We ran r2SCAN+D4 on Na2Mg3P2S (#123) and found that its calculated band gap is 0.00 eV. When zinc-blende BP (F-43m) is calculated with HSE06, the calculated band gap is 2.02 eV. In the lab, it shows a band gap of 2.0 eV (298 K). When TaHfSi2 (tantalum hafnium silicide) (#166) is calculated with r2SCAN, the calculated band gap is 0.00 eV. We ran PBE on a freestanding sheet of PtZrS2Se2 (ε_biax = +0.8% in plane) and found that its calculated band gap is 0.73 eV. When GaAl4Sb5 (gallium aluminum antimonide) (#44) is calculated with r2SCAN+rVV10, the calculated band gap is 1.25 eV. In experiments on Al0.8Ga0.2Sb (alloy, F-43m), the band gap is 1.49 eV (300 K, cast ingot, p-type 8.6e17 to 2.8e18 cm-3, optical). When Mo4S3Se5 (#156) is calculated with LDA, the calculated band gap is 0.55 eV. We ran r2SCAN on CoPd3Ni2Si3 (cobalt palladium nickel silicide) (#119) (under 3 GPa pressure) and found that its calculated band gap is 0.00 eV. When tetragonal zirconium dioxide (-1% (110) biaxial strain) is calculated with HSE06@PBE, the calculated band gap is 6.05 eV. When unstrained ZrO2 (tetragonal, P42/nmc) is measured, the band gap is 5.8 eV. We ran PBE+D3(BJ) on sulphur (#154) (under 4.5 GPa pressure) and found that its calculated band gap is 1.08 eV. When S (Fddd) at ambient pressure is measured, the band gap is 2.5 eV. We ran PBE on CoNi2B3 (cobalt nickel boride) (#38) ((001) biaxial strain, ε∥ = +3%, ε⊥ = 0) and found that its calculated band gap is 0.00 eV. We ran LDA on demicheleite-(Cl) (bismuth sulfide chloride) and found that its calculated band gap is 1.70 eV. Measurements on BiSCl (Pnma) find a band gap of 1.89 eV (SbSI type). When HfMoN2 (P-3m1) (+2.25% uniaxial strain along [1-100]) is calculated with LDA, the calculated band gap is 0.00 eV. We ran r2SCAN on marcasite ruthenium diphosphide and found that its calculated band gap is 0.62 eV. Experiment gives it an optical gap of 0.8 eV (single crystal, 298 K, contains 0.85 wt% Sn from flux, optical absorption edge). We ran PBE0 on In3SbPAs (#156) and found that its calculated band gap is 0.00 eV. When zinc-blende magnesium selenide (#216) (using the AgSe cell parameters) is calculated with PBEsol, the calculated band gap is 2.73 eV. As measured, unstrained MgSe (zinc blende, F-43m) has a band gap of 4.05 eV (300 K). When TaLi2SbO6 (#146) (shear strain of +1.5% between the [0001] and [11-20] directions) is calculated with HSE06@PBE, the calculated band gap is 4.91 eV. We ran BLYP+D3(BJ) on ferroelectric sodium nitrite (uniaxial strain ∥ [001]: -0.8%) and found that its calculated band gap is 2.31 eV. In experiments on unstrained NaNO2 (Imm2), the optical gap is 3.14 eV (single crystal, 298 K, approximate, optical absorption edge). We ran PBEsol on BaReO3 (barium rhenium oxide) (#186) and found that its calculated band gap is 0.00 eV. When Pb6ZnSe7 (lead zinc selenide) (#166) is calculated with PBE (remark: doubtful: so small a gap may close between the k-points), the calculated band gap is 0.07 eV. When Sc3AlN4 (scandium aluminum nitride) (#123) (uniaxial strain ∥ [110]: +1.2%) is calculated with HSEsol, the calculated band gap is 1.02 eV. When TaNb2W4Al intermetallic (#123) (+2.4% (110) biaxial strain) is calculated with LDA, the calculated band gap is 0.00 eV. When Sb2WO6 (Aea2) (-2% biaxial strain in the (001) plane) is calculated with PBEsol (remark: doubtful: the k-points may have missed a band edge, or a crossing of bands), the calculated band gap is 1.04 eV. Experiment gives Sb2WO6 (P-1) a band gap of 2.38 eV (nanostructure, UV-vis absorption edge of a suspension). When beta-quartz germania is calculated with HSE06@PBE, the calculated band gap is 4.86 eV. As measured, GeO2 (rutile, P42/mnm) has a band gap of 4.68 eV (10 K, optical absorption). We ran PBEsol on RbLaCuO3 (Imm2) (at 2 GPa) and found that its calculated band gap is 0.00 eV.